formula & case & method & valence band maximum below the vacuum level [eV] & experimental value \\
\hline
OZn & (10$\bar{1}$0) facet, 8.4 Å thin film & HSE06@PBE & 7.34 & ionisation energy 7.82 eV ((10-10) face) \\